First-principles data

When intermetallic Mn₂CoNi (space group P4/mmm, No. 123) is calculated with MACE-MPA-0 (machine-learned potential), the VRH shear modulus G is 82.81 GPa, the E_Hill is 212.1 GPa, the C11 is 215.6 GPa, the C12 is 142.9 GPa, the C13 is 125.9 GPa and the C33 is 231.2 GPa.
We ran PET-OMAD-S (machine-learned potential) on TiSiC2 (space group P63mc) and found that its C44 is 49.79 GPa, its ν_VRH is 0.309, its longitudinal wave speed c_L in a polycrystal is 8.925 km/s, its transverse wave speed c_T in a polycrystalline solid is 4.692 km/s and its Debye temperature from elastic constants is 689.4 K.
We ran DFT (PBEsol) on V₂O₅ (vanadium oxide) (space group Cmmm, No. 65) (in the Ta₂O₅ lattice) and found that its DOS near E_F (about ±0.2 eV) is 0.361 states/eV per atom.
When intermetallic Pt₂CuAl₆ (space group P-3m1, No. 164) (at 4 gigapascals) is calculated with DFT (PBEsol), the cell volume per atom is 16 Å^3/atom.
Experimentally, CSi (3-layer polytype, F-43m) has a highest zone-centre phonon of 795 cm⁻¹ (Raman). When CSi (space group P3m1, No. 156) is calculated with DFT (PBEsol) (remark: without LO-TO splitting), the highest phonon wavenumber at q = 0 (without LO–TO splitting) is 925 1/cm.
We ran DFT (PBEsol) on GeNi₂Si (space group P2₁/m, No. 11) (ε_biax = +1% in the (001) plane) and found that its DOS near E_F (about ±0.2 eV) is 0.262 states/eV per atom and its half-trace of the in-plane stress tensor (compression negative) is 2.740 GPa.
When Pb₃HfTi₂O₉ (lead hafnium titanium oxide) (space group Cmmm, No. 65) (at 8 gigapascals) is calculated with BLYP (remark: doubtful), the m_e* is 0.76 m_e.
We ran revTPSS on a two-dimensional (2D) nanosheet of GeSe (uniaxial Δa/a_0 = +3% at fixed transverse dimensions, with a the shortest lattice vector) and found that its m_e* is 0.22 m_e.